Calculated properties

crystal & space group & system & functional & remark & volume [Å³ per atom] & measured \\
\hline
LiGeTaO₅ & C2/c & +2.4% uniaxial strain along [010] & DFT (PBEsol) & - & 12.8 & unstrained LiGeTaO5 (C2/c): volume = 12.53 Å³/atom (293 K, diffraction) \\
LiTaN₂ & R3̄m & - & DFT (PBE) & - & 12.6 & - \\
Mg3AsH3 & Pm-3m & - & PET-MAD-S 1.6 (machine-learned potential) & - & 17.1 & - \\
Ti₃NiSi₄ & Pm & - & DFT (r2SCAN) & - & 14.1 & - \\
2H-copper(I) gallium oxide & - & - & MACE-MPA-0 (machine-learned potential) & - & 11.5 & CuGaO2 (R-3m): volume = 11.32 Å³/atom (diffraction) \\
In₂NSb & R3m & - & DFT (PBEsol) & - & 23.4 & - \\
Sr₃Nb₂S₇ & C2/m & at 1 GPa & DFT (PBEsol) & - & 22.7 & - \\
ZrNbF₆ & Fm3̄m & -3% biaxial strain in the (001) plane & DFT (PBE) & - & 17.2 & - \\
La₄Fe₇Si₆ & Im3̄m & - & DFT (PBE) & - & 17.4 & - \\
Ge₁₅Si & P3m1 & +2.4% biaxial strain in the (0001) plane & DFT (PBE) & - & 24.7 & - \\
HfZr₃O₈ & P4̄m2 & - & DFT (PBE) & - & 11.5 & - \\
CdZn2O3 & Cm & +0.75% uniaxial strain along [100] & PBE+D3 & - & 13.6 & - \\
NaCl-type rubidium iodide & - & - & DFT (r2SCAN) & - & 50.7 & volume = 49.21 Å³/atom (diffraction) \\
FeCu₅Ga₃Sn & Cmcm & - & DFT (PBE) & - & 15.0 & - \\
TiNiCu & I4mm & -1% uniaxial strain along [110] & EAM (force field) & doubtful: it relaxed to a cell whose proportions differ from the given one's by over 8% & 13.5 & - \\
Sr₃SnTi₂O₉ & Cmmm & +1.6% biaxial strain in the (001) plane & DFT (PBEsol) & - & 12.6 & - \\
Pb₂SiGe₃ & Cm & - & DFT (r2SCAN) & - & 27.8 & - \\
Zn₂SeTe & P3m1 & - & Stillinger-Weber (force field) & - & 25.6 & - \\
PbHfO3 & I4/m & +2% biaxial strain in the (001) plane & MACE-MPA-0 (machine-learned potential) & - & 18.2 & unstrained PbHfO3 (Pbam): volume = 13.97 Å³/atom (diffraction) \\
Zr₄C₃N & Pm3̄m & - & DFT-LDA & - & 12.3 & - \\
Ge2Sn2S3Se & Pm & at 6 GPa & DFT (PBEsol) & - & 20.2 & - \\
La₃Sc₃In₂C₂ & P4̄m2 & - & PET-MAD-S 1.6 (machine-learned potential) & - & 23.8 & - \\
BaSe3 & P-421m & +2.25% biaxial strain in the (001) plane & DFT (r2SCAN) & - & 29.8 & unstrained BaSe3 (P-421m): volume = 28.15 Å³/atom (diffraction) \\
CuBSe₂ & Cm & at 5 GPa & PET-OMat-S (machine-learned potential) & - & 17.2 & - \\